Computed values

wurtzite LiF in P6<sub>3</sub>mc
functional: PET-OMAD-S (machine-learned potential)
bulk elastic modulus: 54 GPa
experiment: LiF (rocksalt, Fm-3m): bulk modulus = 67 GPa (adiabatic)

NiY2O4 in I4/mmm
functional: r²SCAN
density: 5.964 g/cm^3
average nearest-neighbour interatomic distance: 2.032 Å
lattice constant a: 3.773 Å
cell length c: 11.76 Å
mean distance d<sub>avg</sub> of the 6 nearest atoms from the Ni site: 1.969 Å

ordered Hf<sub>0.5</sub>Zr<sub>0.5</sub>O<sub>2</sub> in P2<sub>1</sub>/c
functional: HSE06@PBE
calculated energy band gap: 5.70 eV

GeSiO4 in P321
functional: GGA-PBEsol
cell volume per atom: 16.8 Å^3/atom

TiO<sub>2</sub> in P6<sub>4</sub>22
functional: GGA-PBEsol
remark: without LO-TO splitting
highest-frequency Γ mode without LO–TO splitting: 975 1/cm
experiment: TiO2 (rutile, P42/mnm): highest zone-centre phonon = 826 cm⁻¹ (Raman)

TaRu<sub>3</sub> in Pm-3m
functional: PET-OMat-S (machine-learned potential)
bulk elastic modulus: 257 GPa

FeRhPtAl in Pmmm
functional: DFT-LDA
net magnetic moment μ: 0.94 μ_B/atom

Ba<sub>2</sub>MnCrO<sub>6</sub> in P4/mmm
functional: LDA+U
remark: not the ground state
net magnetic moment μ: 0.50 μ_B/atom

HfTiN2 in P-6m2
functional: r²SCAN
cell volume per atom: 10.6 Å^3/atom

marcasite-type OsP<sub>2</sub>, -2% uniaxial strain along [100]
functional: DFT-LDA
calculated direct gap E<sub>g</sub>,dir: 1.016 eV

Co<sub>2</sub>TiAl<sub>4</sub> in Cm, -1.5% uniaxial strain along [001]
functional: SCAN
density of states N(E) averaged over approximately E<sub>F</sub> ± 0.2 eV: 0.548 states/eV per atom

EuSiN2 in P3m1
functional: GGA-PBEsol
lattice constant a: 3.187 Å
cell length c: 6.121 Å
density: 6.417 g/cm^3
average nearest-neighbour interatomic distance: 1.877 Å

B2 CuZr, +3% biaxial strain in the (111) plane
functional: DFT-LDA
density of states N(E) averaged over approximately E<sub>F</sub> ± 0.2 eV: 1.358 states/eV per atom
Fermi velocity averaged over the Fermi surface: 3.021 10⁵ m/s
energy relative to the unstrained structure: 17.20 meV per atom

NbO2, sheet
functional: GGA-PBE
work function: 7.04 eV

rutile-type NiF<sub>2</sub>
functional: PBEsol+U
lowest q = 0 optical phonon frequency ν<sub>opt</sub> (minus sign if imaginary): 64.50 1/cm

hcp Co in P63/mmc, +2% uniaxial strain along [0001]
functional: MACE-MPA-0 (machine-learned potential)
cell volume per atom: 11.0 Å^3/atom
experiment: unstrained Co (P63/mmc): volume = 11.08 Å³/atom (diffraction)

Mg<sub>2</sub>YCAs in P4mm
functional: r²SCAN
density: 3.985 g/cm^3
average nearest-neighbour interatomic distance: 2.326 Å
lattice constant a: 4.215 Å
cell length c: 5.264 Å
mean distance d<sub>avg</sub> of the 8 nearest atoms from the As site: 2.965 Å

AlTaO<sub>2</sub>Se<sub>2</sub> in Cmmm
functional: PET-OMat-S (machine-learned potential)
cell volume per atom: 16.1 Å^3/atom

In in Fm-3m
functional: DFT-LDA
density of states N(E) averaged over approximately E<sub>F</sub> ± 0.2 eV: 0.436 states/eV per atom
Fermi velocity averaged over the Fermi surface: 14.82 10⁵ m/s

ordered CdS<sub>0.25</sub>Se<sub>0.75</sub> in Pmmm
functional: GGA-PBE
cell volume per atom: 23.0 Å^3/atom

B2 CoAl, on the lattice of CoFe
functional: GGA-PBE
density of states N(E) averaged over approximately E<sub>F</sub> ± 0.2 eV: 0.440 states/eV per atom
Fermi velocity averaged over the Fermi surface: 3.062 10⁵ m/s
highest spin moment of any atom: 0.000 Bohr magnetons

ScZn<sub>2</sub> in I4/mmm
functional: PET-OMAD-S (machine-learned potential)
remark: without LO-TO splitting
highest-frequency Γ mode without LO–TO splitting: 206 1/cm

Ag in Fm-3m
functional: DFT-LDA
density of states N(E) averaged over approximately E<sub>F</sub> ± 0.2 eV: 0.256 states/eV per atom
Fermi velocity averaged over the Fermi surface: 14.37 10⁵ m/s
Hill shear modulus: 37.95 GPa
Young's modulus (Voigt–Reuss–Hill average): 104.3 GPa
c<sub>11</sub>: 165.8 GPa
c<sub>12</sub>: 125.5 GPa
experiment: shear modulus = 29 GPa (fcc), Young's modulus = 75.8 GPa (fcc), C11 = 122 GPa (cubic, single crystal, 298 K, adiabatic), C12 = 93.4 GPa (fcc, 298 K)

MoRu<sub>2</sub>Al in Fm-3m
functional: SevenNet-l3i5 (machine-learned potential)
formation energy from the elements: -0.51 eV per atom

Ti<sub>4</sub>CN<sub>3</sub> in P-3m1
functional: GGA-PBEsol
density of states N(E) averaged over approximately E<sub>F</sub> ± 0.2 eV: 0.271 states/eV per atom

Ir<sub>3</sub>Pd in Pm-3m
functional: GGA-PBEsol
calculated energy band gap: 0.00 eV

In<sub>2</sub>GaAs<sub>3</sub> in I-4m2, on the lattice of In2GaP3
functional: GGA-PBE
bulk elastic modulus: 88 GPa

Cs<sub>2</sub>PtC<sub>2</sub> in P-3m1
functional: r²SCAN
lattice constant a: 5.703 Å
cell length c: 5.213 Å
density: 5.485 g/cm^3
average nearest-neighbour interatomic distance: 2.236 Å
experiment: a = 5.63, c = 5.229 Å (diffraction)

In<sub>2</sub>GaAlS<sub>6</sub> in P-6m2, at 2 GPa
functional: GGA-PBEsol
cell volume per atom: 20.2 Å^3/atom

Cd2AsBr in P-6m2
functional: PET-OMat-S (machine-learned potential)
remark: without LO-TO splitting
highest-frequency Γ mode without LO–TO splitting: 136 1/cm

HfTi<sub>3</sub>C<sub>3</sub>N in R3m, -1.5% biaxial strain in the (0001) plane
functional: GGA-PBEsol
density of states N(E) averaged over approximately E<sub>F</sub> ± 0.2 eV: 0.185 states/eV per atom
energy relative to the unstrained structure: 9.046 meV per atom
average in-plane stress (tensile positive): -9.378 GPa

ordered Sc<sub>0.6</sub>Al<sub>0.4</sub>N in Immm, +0.5% biaxial strain in the (001) plane
functional: PET-OMat-S (machine-learned potential)
cell volume per atom: 10.5 Å^3/atom